Crystal  Space group  Theory  Remark  ΔHf [eV atom⁻¹]  lab value
ordered ScGa0.5Al0.5O3  Cm, monoclinic  SevenNet-0 (machine-learned potential)  -  -2.9  -
Hf2 Se6 Ti1  P-3m1, trigonal  DFT-PBE  doubtful: it includes the strain energy of another functional's geometry  -1.2  -
Al2InGaO6  P-3m1  DFT-PBE  -  -2.3  -
Nb1 Si8 Ti3  Cm, monoclinic  DFT-PBE  -  -0.5  -
Cd1 Pb1 S1 Se1  P-6m2, hexagonal  PET-OMAD-S (machine-learned potential)  doubtful: it includes the strain energy of another functional's geometry  -0.3  -
Cu2 P2 Zn1  I4/mmm, tetragonal  PBE+D3(BJ)  -  0.1  -
MnFe6Pt  Cmmm  DFT-r2SCAN  doubtful: it includes the strain energy of another functional's geometry  -0.1  -
ordered In0.2Ga0.4Al0.4Sb  R3m, rhombohedral  PET-OMat-S (machine-learned potential)  -  -0.1  -
C12 Hg1 Li1  P6/mmm, hexagonal  DFT-PBEsol  -  0.0  -
Cu1 Te1  P6_3/mmc, hexagonal  MACE-MPA-0 (machine-learned potential)  doubtful: it includes the strain energy of another functional's geometry  0.0  Cu1 Te1 (Pmmn): formation enthalpy = -23.19 kJ/mol, or -0.1202 eV/atom (powder, 298 K, high-speed emf)
Ge1 Pt1 Ru1 Si1  Pmc2_1, orthorhombic  SevenNet-0 (machine-learned potential)  -  -0.6  -
ordered HfGe0.5Si0.5Te  P-4m2, tetragonal  DFT-r2SCAN  doubtful: it relaxed to a cell whose proportions differ from the given one's by over 8%  -0.8  -
In1 Ni1 Sb2  P-4m2, tetragonal  DFT-PBEsol  -  0.1  -
Ag1 Al4 Ni2 Rh1  P4/mmm, tetragonal  PET-OMat-S (machine-learned potential)  -  -0.5  -
LiAuReCl6  R3  DFT (LDA)  doubtful: it includes the strain energy of another functional's geometry  -0.8  -
ordered Co2Hf0.5Ti0.5Si2  Cmmm, orthorhombic  PET-OMat-S (machine-learned potential)  -  -0.7  -
Cu1 Mg1 O2  P-6m2, hexagonal  WC  doubtful: it includes the strain energy of another functional's geometry  -1.6  -
Ge2 Pb1 V1  P4/mmm, tetragonal  PET-OMat-S (machine-learned potential)  -  0.5  -
TiTaGe2  Pmm2  MS2  doubtful: it includes the strain energy of another functional's geometry  -0.4  -
Ag4 S2 Se2 Ti1  P-42_1m, tetragonal  DFT-r2SCAN  doubtful: it includes the strain energy of another functional's geometry  -0.5  -
Ca1 Cu1 Si1  P-62m, hexagonal  DFT-r2SCAN  doubtful: it includes the strain energy of another functional's geometry  -0.3  -
Cu3 Mn5  I4/mmm, tetragonal  DFT-PBEsol  not the ground state; doubtful  0.2  -
SrCaRu2O6  Amm2  SevenNet-0 (machine-learned potential)  -  -1.8  -
B1 Ga1 N1 P1  Amm2, orthorhombic  rVV10  -  0.2  -